DFT results

Ge17Si3Se36S4 (space group P222) by HSEsol => volume per atom 43.1 Å^3/atom
AlBO3 (space group C2/c) by HSE06 => calculated smallest direct gap 8.53 eV
Sn₅O₆ (space group No. 14) by r2SCAN+rVV10 => lattice thermal conductivity along the most conductive direction at room temperature (BTE, r2SCAN) 6.40 W m-1 K-1
BaScSi (space group P4/nmm) by r2SCAN+rVV10, from the Fermi surface => average Drude plasma frequency 2.10 eV
BeAl₂GeN₄ (space group No. 121) by HSE06 => calculated smallest direct gap 4.52 eV, calculated band-gap energy (incl. SOC) 4.51 eV
V₂Si₂O₇ (space group No. 162) by r2SCAN+U => maximum local magnetic moment 1.48 μB, saturation magnetization 0.00 T, ferromagnetic stabilization energy relative to the lowest competing magnetic order -110 meV per magnetic atom
WRe₈C (space group No. 31), wavelength: 633, thickness: 10 by r2SCAN => minimum plasma energy over polarizations 3.02 eV, ωp,mid/ωp,max (principal values) 0.97, reflectance at 633 nm 53 %, plasmonic quality factor −ε1/ε2 at 633 nm 0.00, L* 78, a* 0.00
SrYMgFeO₆ (space group No. 7) by r2SCAN => total magnetic moment per atom 0.00 μB per atom
Na₂S₅ (sodium pentasulfide) (space group No. 62) by DD-r2SCANH => DD-r2SCANH minimum direct gap minus fundamental gap 0.00 eV
ilmenite-type calcium stannate by r2SCAN => B0 138 GPa [experiment: CaSnO3 (Pnma): bulk modulus = 166 GPa (powder, ultrasonic interferometry)]
KTeO₃ (space group No. 225) by r2SCAN => total magnetic moment per atom 0.00 μB per atom
MgHf₃S₆ (space group No. 148) by r2SCAN+rVV10 => volume per atom 20.5 Å^3/atom
SrRu₂As₂ (space group No. 139), (001) slab by r2SCAN => WF 1.56 eV
GeAs₂Te₄ (space group No. 12), (101) slab by r2SCAN+rVV10 => surface energy γ 0.32 J/m2
CuAlGeSiAs4 (space group Pc) by HSE06 => calculated smallest direct gap 1.24 eV, density ρ 4.70 g/cc, energy above the lowest-energy combination of other phases 11 meV/atom
K₇Na₂LiTe (space group No. 187) by r2SCAN => volume per atom 59.5 Å^3/atom